{"compound": "AlAg2Pd2", "space_group": "I4/mmm, No. 139", "system": "applied [100]–[001] shear of +1.5%", "method": "DFT-PBEsol", "density of states within about 0.2 eV of the Fermi level [states/eV per atom]": 0.272, "energy relative to the unstrained cell [meV/atom]": 0.715, "shear stress [GPa]": 1.046}
{"compound": "Ta2AlLaO8", "space_group": "P2/m, No. 10", "method": "TASK", "remark": "doubtful", "electron effective mass [m_e]": 1.10}
{"compound": "Nb2Se5", "space_group": "C2/c, No. 15", "method": "DFT (r2SCAN)", "mean distance from the Se site to its first shell of neighbours [Å]": 2.601}
{"compound": "zinc-blende CdSe", "space_group": "F-43m", "system": "-0.8% uniaxial strain along [111]", "method": "Stillinger-Weber (force field)", "volume [Å³/atom]": 27.6, "experiment": "unstrained CdSe (P63mc): volume 28.05 Å³/atom (diffraction)"}
{"compound": "Pd4YLa3O10", "space_group": "Pm, No. 6", "method": "DD-RSH-CAM+SOC", "computed band gap [eV]": 3.90}
{"compound": "In2Tl2Rb3CsTe4", "space_group": "Pm, No. 6", "method": "PBE0-1/3", "computed band gap [eV]": 2.57}
{"compound": "MoWTa2P4", "space_group": "P-6m2, No. 187", "method": "vdW-DF2", "volume [Å³/atom]": 16.4}
{"compound": "WNbSSe3", "space_group": "P3m1, No. 156", "system": "at 2 GPa", "method": "HSE06+D3(BJ)", "volume [Å³/atom]": 18.5}